First-principles data

At the r²SCAN-L level, Mg2CdZnSe4 (Amm2) shows a volume of 26 A^3/atom. According to r²SCAN+SOC, Sn3Mg3S5Te (P3m1) has a volume of 29 A^3/atom. At the OFR2 level, Al3BN3Sb (P3m1) shows a volume of 13 A^3/atom. According to PET-OMAD-S (machine-learned potential), WPt2 (Immm) (+2% biaxial strain in the (001) plane) has a volume of 15 A^3/atom. According to PBEsol, Ti2RuZn (P4/mmm) (+2% uniaxial strain along [001]) has a volume of 15 A^3/atom. According to N12, SnAuMn3Mg (R3m) (remark: not the ground state; doubtful) has a volume of 15 A^3/atom. According to r2SCAN, SnInAg2Sb2 (R3m) (ε_[0001] = -1.5%, uniaxial) has a volume of 26 A^3/atom. According to HSE06, W2Ca3N6 (I4/mmm) has a volume of 13 A^3/atom. According to r²SCAN+D3(BJ), SiC (Cmmm) (at 4 gigapascals) has a volume of 14 A^3/atom. In experiments on SiC (51-layer polytype, R3m) at ambient pressure, the volume is 10.34 Å³/atom (diffraction). At the PBEsol level, In2AgLiS4 (I-4) shows a volume of 23 A^3/atom. At the TM level, Mg3GeS4 (I-42m) shows a volume of 24 A^3/atom. At the MACE-MPA-0 (machine-learned potential) level, In6Zr (Fm-3m) shows a volume of 26 A^3/atom. According to PBEsol, Cs2GeCl5I (I4mm) (biaxial ε_∥ = +0.75%, (110) plane) has a volume of 32 A^3/atom. At the PET-OMat-S (machine-learned potential) level, Nb4Co (I4/m) shows a volume of 17 A^3/atom. At the PBEsol+D3 level, β-HgS (ε_[001] = +0.5%, uniaxial) shows a volume of 24 A^3/atom. When unstrained HgS (F-43m) is measured, the volume is 25.05 Å³/atom (diffraction). At the HSE06 level, GaAl2EuSi (I4mm) shows a volume of 20 A^3/atom.